Relaxed structures from a DFT study of AlN (P63mc) with In on 2.78% of the Al sites (1.3×10²¹ cm⁻³); periodic array of neutral dopants, at the undoped r2SCAN lattice

They can include metastable forms, forms that only their symmetry keeps from distorting, and reference structures, such as a clean host or a free molecule. Many lattices were held, and may come from another functional.

A doped cell (35 Al, 1 In and 36 N atoms), relaxed in r2SCAN on the undoped crystal's lattice:
72
Lattice="4.6606 -8.0724 0 -9.3212 0 0 0 0 -9.9581" pbc="T T T"
Al -6.224 -3.56 -9.95
Al 0 -3.588 -9.952
Al -7.747 -0.92 -9.95
In -4.66 -6.279 -9.942
Al -1.524 -6.285 -9.95
Al 1.524 -6.285 -9.95
Al -3.098 -3.559 -9.95
Al -1.574 -0.92 -9.95
N 0 -3.588 -8.055
N -4.661 -0.897 -8.056
N -1.558 -6.282 -8.046
N 1.558 -6.282 -8.046
N -6.21 -3.591 -8.047
N -3.112 -3.591 -8.046
N -7.768 -0.892 -8.047
N -1.554 -0.892 -8.046
N -4.661 -6.279 -7.831
Al 0 -7.179 -7.463
Al -1.554 -4.485 -7.463
Al 1.554 -4.485 -7.463
Al -6.212 -1.793 -7.463
Al -3.11 -1.793 -7.462
Al 0 -1.794 -7.463
Al -3.087 -7.188 -7.402
Al 3.086 -7.188 -7.401
Al -4.661 -4.462 -7.401
N 0 -7.178 -5.568
N -1.551 -4.484 -5.567
N 1.551 -4.484 -5.567
N -6.212 -1.793 -5.568
N -3.11 -1.793 -5.568
N 0 -1.797 -5.567
N -3.093 -7.184 -5.517
N 3.093 -7.184 -5.516
N -4.661 -4.469 -5.516
Al -4.661 -6.279 -4.966
Al -1.541 -6.273 -4.968
Al 1.541 -6.274 -4.968
Al -6.225 -3.58 -4.968
Al -3.096 -3.58 -4.968
Al 0 -3.588 -4.971
Al -7.766 -0.911 -4.968
Al -4.661 -0.897 -4.972
Al -1.555 -0.911 -4.968
N -1.539 -6.269 -3.084
N 1.539 -6.269 -3.083
N -6.23 -3.581 -3.083
N -3.092 -3.58 -3.083
N 0 -3.588 -3.069
N -7.769 -0.915 -3.084
N -4.661 -0.897 -3.071
N -1.553 -0.915 -3.083
N -4.66 -6.279 -3.048
Al -3.08 -7.191 -2.521
Al 0 -7.174 -2.48
Al 3.08 -7.191 -2.52
Al -4.661 -4.454 -2.52
Al -1.552 -4.484 -2.482
Al 1.552 -4.484 -2.482
Al -6.216 -1.795 -2.48
Al -3.106 -1.795 -2.48
Al 0 -1.796 -2.482
N -2.952 -7.265 -0.652
N 2.952 -7.265 -0.651
N -4.66 -4.307 -0.651
N 0 -7.178 -0.584
N -1.556 -4.487 -0.577
N 1.556 -4.487 -0.577
N -6.213 -1.794 -0.584
N -3.109 -1.793 -0.584
N 0 -1.791 -0.577
Al -4.661 -0.897 0
